DFT results

We ran PBEsol on ThRh2 [P63/mmc] and found that its average volume per atom is 18.4 Å3/atom. Measurements on it find a volume of 18.09 Å³/atom (diffraction).

We ran PET-OMAD-S (machine-learned potential) on B2PSb [P3m1, #156] and found that its average volume per atom is 14.5 Å3/atom.

We ran PET-OMat-S (machine-learned potential) on Fe6CoPt [P4/mmm, #123] (+0.5% biaxial strain in the (001) plane) and found that its energy relative to the unstrained structure is 0.316 meV atom⁻¹ and its average in-plane stress (tensile positive) is 0.828 GPa.

When Mo2SSe2Te [P3m1] (P3m1 order with 27% unlike pairs) is calculated with PET-OMAD-S (machine-learned potential) (remark: doubtful: it includes the strain energy of another functional's geometry), the ΔE_f is -0.63 eV per atom.

We ran PBEsol+D3(BJ) on Cs6OBr4 [R-3c, #167] and found that its theoretical smallest valence-to-conduction band gap at the same k-point is 1.817 eV.

When Ti2NbVO8 [Cm, #8] (+2% biaxial strain in the (001) plane) is calculated with PBE+U, the magnetic moment is 0.17 Bohr magnetons per atom.

When Mg2GeSiO6 [R3] (+1% biaxial strain in the (0001) plane) is calculated with PBE, the directionally averaged hole effective mass (harmonic mean) is 2.398 m₀.

When Cr2PBr2I [Pmm2] (spins ferromagnetic) is calculated with r2SCAN+rVV10, the average volume per atom is 24.9 Å3/atom.